Simulation summary

| formula | space group | case | observed | method | share of the lattice thermal conductivity that is tunnelling between modes at 300 K by the Boltzmann equation in a learned potential [%] | share of the heat-carrying phonons' scattering that is by four-phonon collisions at 300 K by the Boltzmann equation in a learned potential [%] | free path beyond which half of the heat is carried at 300 K by the Boltzmann equation in a learned potential [nm] | lattice thermal conductivity along a at 300 K by the Boltzmann equation in a learned potential [W/(m K)] | lattice thermal conductivity along b at 300 K by the Boltzmann equation in a learned potential [W/(m K)] | lattice thermal conductivity along c at 300 K by the Boltzmann equation in a learned potential [W/(m K)] |
|---|---|---|---|---|---|---|---|---|---|---|
| Ni2AsO4F | P2_1/c | temperature: 300 | - | Boltzmann equation in PET-OMat, on a structure that the potential relaxed and DFT didn't | 20.46 | 5.8 | 35.8 | 2.78 | 3.41 | 3.02 |
| Lu6WO12 | R-3 | temperature: 300 | - | Boltzmann equation in PET-MAD, on a structure that the potential relaxed and DFT didn't | 12.82 | 10.2 | 27.8 | 3.38 | 3.38 | 5.08 |
| MgZnSiO4 | Imma | temperature: 300, grain: 20 | - | Boltzmann equation in PET-MAD, on a structure that the potential relaxed and DFT didn't | 5.53 | 7.6 | 46.4 | 10.48 | 10.28 | 10.36 |
| Be2GaGeON3 | Pmn21 | temperature: 300, grain: 20 | - | Boltzmann equation in PET-OMAD, on a structure that the potential relaxed and DFT didn't | 2.53 | 4.2 | 50.3 | 9.58 | 11.06 | 14.47 |
| Hf2TaO2N3 | Cmcm | temperature: 300, grain: 20 | - | Boltzmann equation in PET-MAD, on a structure that the potential relaxed and DFT didn't | 4.54 | 9.0 | 40.9 | 13.64 | 7.31 | 10.42 |
| TiAgIn | F-43m | temperature: 300 | - | Boltzmann equation in PET-MAD, on a structure that the potential relaxed and DFT didn't | 2.00 | 15.0 | 74.7 | 6.08 | 6.08 | 6.08 |
| Lu2Mn2O7 | Fd-3m | temperature: 300 | - | Boltzmann equation in PET-OMat, on a structure that the potential relaxed and DFT didn't | 18.98 | 15.4 | 13.2 | 3.19 | 3.19 | 3.19 |
| NaAg3Sr6Te14 | P6_3/mcm | temperature: 300 | - | Boltzmann equation in PET-MAD, on a structure that the potential relaxed and DFT didn't | 44.95 | 10.1 | 6.5 | 0.31 | 0.31 | 0.52 |
| ZnInAl3As4Se | R3m | temperature: 300 | - | Boltzmann equation in PET-MAD, on a structure that the potential relaxed and DFT didn't | 0.73 | 13.3 | 103.0 | 19.53 | 19.53 | 8.28 |
| MgBe2V2O8 | P-3 | temperature: 300 | - | Boltzmann equation in PET-MAD, on a structure that the potential relaxed and DFT didn't | 2.21 | 4.1 | 49.9 | 14.73 | 14.73 | 10.26 |
| TlAsS2 | Cc | temperature: 300 | TlAsS2 (P21/c): thermal conductivity = 0.95 W/(m K) (300 K) | Boltzmann equation in PET-MAD, on a structure that the potential relaxed and DFT didn't | 21.68 | 19.3 | 5.1 | 0.51 | 0.24 | 0.79 |
| iron antimonate | I4_1md | temperature: 300 | - | Boltzmann equation in PET-OMat, on a structure that the potential relaxed and DFT didn't | 3.08 | 3.1 | 61.6 | 17.65 | 17.65 | 25.03 |
| PbNd3MgSb3O14 | R-3m | temperature: 300 | - | Boltzmann equation in PET-OMat, on a structure that the potential relaxed and DFT didn't | 24.00 | 15.0 | 7.1 | 2.06 | 2.06 | 1.92 |
| ordered Mg0.5Zn0.5S | R3m | temperature: 300, grain: 20 | - | Boltzmann equation in PET-MAD, on a structure that the potential relaxed and DFT didn't | 0.79 | 8.7 | 108.6 | 19.66 | 19.66 | 15.67 |
| Ruddlesden-Popper barium orthostannate | I4/mmm | temperature: 300 | - | Boltzmann equation in PET-MAD, on a structure that the potential relaxed and DFT didn't | 3.00 | 8.0 | 29.9 | 6.96 | 6.96 | 5.47 |
| Li2BeSiS4 | P-42c | temperature: 300 | - | Boltzmann equation in PET-MAD, on a structure that the potential relaxed and DFT didn't | 1.52 | 7.1 | 87.0 | 15.65 | 15.65 | 16.57 |
| PbCdTe2 | P-421m | temperature: 300 | - | Boltzmann equation in PET-MAD, on a structure that the potential relaxed and DFT didn't | 18.47 | 10.7 | 16.7 | 0.77 | 0.77 | 0.50 |
| ordered Ga0.2Al0.8N | I-4m2 | temperature: 300, grain: 20 | - | Boltzmann equation in PET-MAD, on a structure that the potential relaxed and DFT didn't | 0.12 | 1.9 | 146.1 | 147.86 | 147.86 | 66.70 |
| NaTi2Pd3Bi3 | Cc | temperature: 300 | - | Boltzmann equation in PET-MAD, on a structure that the potential relaxed and DFT didn't | 4.00 | 9.0 | 65.3 | 2.75 | 2.75 | 3.16 |
| Pt2GeP2S | P21 | temperature: 300 | - | Boltzmann equation in PET-MAD, on a structure that the potential relaxed and DFT didn't | 0.18 | 4.6 | 168.7 | 30.23 | 31.49 | 29.91 |
| lutetium borate | C2/c | temperature: 300 | - | Boltzmann equation in PET-MAD, on a structure that the potential relaxed and DFT didn't | 9.35 | 9.8 | 53.7 | 4.14 | 3.53 | 4.72 |
| Li3BaYCd2Sb4 | P2_1/m | temperature: 300 | - | Boltzmann equation in PET-MAD, on a structure that the potential relaxed and DFT didn't | 16.41 | 17.8 | 22.1 | 1.22 | 1.33 | 0.94 |
| Mg2VN3 | Imm2 | temperature: 300 | - | Boltzmann equation in PET-MAD, on a structure that the potential relaxed and DFT didn't | 0.33 | 3.6 | 89.8 | 71.14 | 49.98 | 51.78 |
| Be2TiSiN4 | I-42m | temperature: 300, grain: 20 | - | Boltzmann equation in PET-MAD, on a structure that the potential relaxed and DFT didn't | 0.44 | 2.5 | 82.2 | 56.49 | 56.49 | 38.88 |